Calculated properties

| crystal | space group | system | functional | remark | result | experimental value |
|---|---|---|---|---|---|---|
| Cu8ZnCdO10 | R-3m | - | DFT-PBE | - | density 7.008 g/cm³; mean distance to the nearest neighbour 2.140 Å; lattice constant a 3.045 Å; lattice constant c 74.89 Å; mean distance from the Cu site to its 6 nearest neighbours 2.133 Å | - |
| Co | Im-3m, no. 229 | - | DFT-PBEsol | - | density 9.225 g/cm³; mean distance to the nearest neighbour 2.397 Å; lattice constant a 2.768 Å; mean distance from the Co site to its 8 nearest neighbours 2.397 Å | a = 2.827 Å (bcc); Co (α): density 8.9 g/cm³ (293 K) |
| hexagonal Nd<sub>2</sub>O<sub>3</sub> | - | - | DFT-PBEsol | - | density 7.714 g/cm³; mean distance to the nearest neighbour 2.339 Å; lattice constant a 3.771 Å; lattice constant c 5.880 Å; mean distance from the Nd site to its 7 nearest neighbours 2.429 Å | density 7.24 g/cm³ (293 K), a = 3.82, c = 5.98 Å (powder X-ray diffraction) |
| HfZrAlN<sub>3</sub> | P3m1, no. 156 | - | DFT (r2SCAN) | - | density 8.722 g/cm³; mean distance to the nearest neighbour 2.146 Å; lattice constant a 3.100 Å; lattice constant c 7.750 Å; mean distance from the Al site to its 6 nearest neighbours 2.109 Å | - |
| ZrTi<sub>3</sub>O<sub>8</sub> | C222, no. 21 | - | DFT-PBEsol | - | density 4.162 g/cm³; mean distance to the nearest neighbour 1.938 Å; lattice constant a 5.405 Å; lattice constant b 9.894 Å; lattice constant c 5.414 Å; mean distance from the Zr site to its 6 nearest neighbours 2.065 Å | - |
| LiAlH<sub>4</sub> | P-43m, no. 215 | under biaxial strain of -0.75% in the (110) plane | DFT-PBEsol | - | density 0.986 g/cm³; mean distance to the nearest neighbour 1.662 Å; shortest distance from Li to its first shell of neighbours 1.832 Å; longest distance from Li to its first shell of neighbours 1.838 Å; strain normal to the (110) plane 0.925 % | unstrained LiAlH4 (P21/c): density 0.92 g/cm³ |
| WTiMo2Se8 | Pm | - | PBE+D3(BJ) | - | density 7.176 g/cm³; mean distance to the nearest neighbour 2.538 Å; lattice constant a 5.865 Å; lattice constant b 3.318 Å; lattice constant c 12.67 Å; β of the conventional cell 97.93 ° | - |
| VSe | P6<sub>3</sub>/mmc, no. 194 | - | DFT-PBE | not the ground state | density 6.077 g/cm³; lattice constant a 3.755 Å | a = 3.66, c = 5.95 Å (NiAs type) |
| Cd<sub>3</sub>Se<sub>2</sub>Te | P-3m1, no. 164 | - | DFT (r2SCAN) | - | density 6.977 g/cm³; mean distance to the nearest neighbour 2.887 Å; lattice constant a 4.103 Å; lattice constant c 10.16 Å; mean distance from the Cd site to its 6 nearest neighbours 2.914 Å | - |
| InBPAs | Pmm2, no. 25 | - | DFT-PBEsol | - | density 5.132 g/cm³; mean distance to the nearest neighbour 2.196 Å; lattice constant a 3.582 Å; lattice constant b 3.694 Å; lattice constant c 5.662 Å; mean distance from the B site to its 4 nearest neighbours 2.113 Å | - |
| In<sub>4</sub>LiF<sub>5</sub> | R-3m, no. 166 | - | DFT-PBEsol | - | density 6.188 g/cm³; mean distance to the nearest neighbour 2.480 Å; lattice constant a 3.139 Å; lattice constant c 52.96 Å; mean distance from the In site to its 6 nearest neighbours 2.653 Å | - |
| Hf<sub>4</sub>Co<sub>7</sub>Ge<sub>6</sub> | Im-3m, no. 229 | under biaxial strain of -4.5% in the (001) plane | DFT-PBE | - | density 11.36 g/cm³; mean distance to the nearest neighbour 2.428 Å; shortest distance from Ge to its first shell of neighbours 2.333 Å; longest distance from Ge to its first shell of neighbours 2.613 Å; strain normal to the (001) plane 3.969 % | - |
| SbAlPAs | Pmm2, no. 25 | - | DFT-PBEsol | - | density 4.191 g/cm³; mean distance to the nearest neighbour 2.520 Å; lattice constant a 3.913 Å; lattice constant b 3.931 Å; lattice constant c 19.68 Å; mean distance from the Sb site to its 4 nearest neighbours 2.747 Å | - |
| Ta2MoCN2 | Amm2 | - | DFT-PBE | - | density 12.01 g/cm³; mean distance to the nearest neighbour 2.069 Å; lattice constant a 2.900 Å; lattice constant b 9.167 Å; lattice constant c 5.180 Å; mean distance from the Mo site to its 3 nearest neighbours 2.018 Å | - |
| double hexagonal close-packed Mg | - | - | DFT-PBEsol | - | density 1.788 g/cm³; mean distance to the nearest neighbour 3.158 Å; lattice constant a 3.186 Å; lattice constant c 10.27 Å; mean distance from the Mg site to its 12 nearest neighbours 3.172 Å | Mg (hcp, P63/mmc): density 1.738 g/cm³ (293 K) |
| Pb<sub>3</sub>HfNb<sub>2</sub>O<sub>9</sub> | Cmmm, no. 65 | - | DFT (r2SCAN) | - | density 9.213 g/cm³; mean distance to the nearest neighbour 2.194 Å; lattice constant a 5.773 Å; lattice constant b 17.30 Å; lattice constant c 4.079 Å; mean distance from the Nb site to its 6 nearest neighbours 2.030 Å | - |